DFT results

TiO2-B
functional: PBE
density: 3.634 g/cm³
mean distance to the nearest neighbour: 1.861 Å
lattice constant a: 12.27 Å
lattice constant b: 3.756 Å
lattice constant c: 6.625 Å
β of the conventional cell: 107.0 °
measured: density 3.73 g/cm³ (TiO2(B), monoclinic), a = 12.179, b = 3.741, c = 6.525 Å (powder, diffraction, on the paper's own axes)

Sn4PbSrBa2O12 [I4/mmm]
functional: PBEsol
electron effective mass: 0.20 m_e